Compound	Symmetry	Theory	Remark	Result	experimental value
NaLiZn3O4	Cm, #8	r²SCAN	-	bulk modulus 95 GPa	-
(100) Ba4SiP4 surface	P-43n, #218	r²SCAN	may be polar	surface energy 0.5 J/m²	-
MgNiSi2	P21/m, #11	r²SCAN	-	phonon-limited resistivity at 300 K along the best direction in r2SCAN, with any correction for spin-orbit coupling 8.89 μΩ cm	-
(110) ferric phosphate surface	Imma, #74	r2SCAN+U	may be polar	surface energy 1.0 J/m²	-
(011) MgZn2N2 surface	Ibca, #73	r²SCAN	-	surface energy 1.3 J/m²	-
Mo2SbS2	P21/m	r²SCAN	-	volume 19 Å³ per atom	volume 18.68 Å³/atom (diffraction)
ordered CdTe0.25Se0.75	R3m, #160	r2SCAN+rVV10	-	lattice thermal conductivity in its best direction at 300 K by the Boltzmann equation in r2SCAN 3.57 W/(m K)	-
ordered Hg0.5Zn0.5O	R-3m, #166	HSE	-	calculated band gap 2.2 eV	-
(101) ScCoSn surface	Pnma, #62	r²SCAN	-	surface energy 1.2 J/m²	-
Cu2MgSnTe4	I-42m, #121	r²SCAN	-	lattice thermal conductivity along a at 300 K by the Boltzmann equation in r2SCAN 6.37 W/(m K); lattice thermal conductivity along b at 300 K by the Boltzmann equation in r2SCAN 6.37 W/(m K); lattice thermal conductivity along c at 300 K by the Boltzmann equation in r2SCAN 5.32 W/(m K); free path beyond which half of the heat is carried at 300 K by the Boltzmann equation in r2SCAN 115.0 nm; mean lattice thermal conductivity with one isotope of each element at 300 K by the Boltzmann equation in r2SCAN 6.12 W/(m K); share of the heat-carrying phonons' scattering that is by four-phonon collisions at 300 K by the Boltzmann equation in r2SCAN 18.3 %	-
DyAuIn2	I4/mmm, #139	r2SCAN with the coupling to phonons	-	Sommerfeld coefficient γ in r2SCAN 3.84 mJ/(mol K²)	-
ZrSe2	P-3m1	strained cells' stresses (r2SCAN+rVV10)	-	longitudinal modulus, as AMSET was given it 66 GPa	-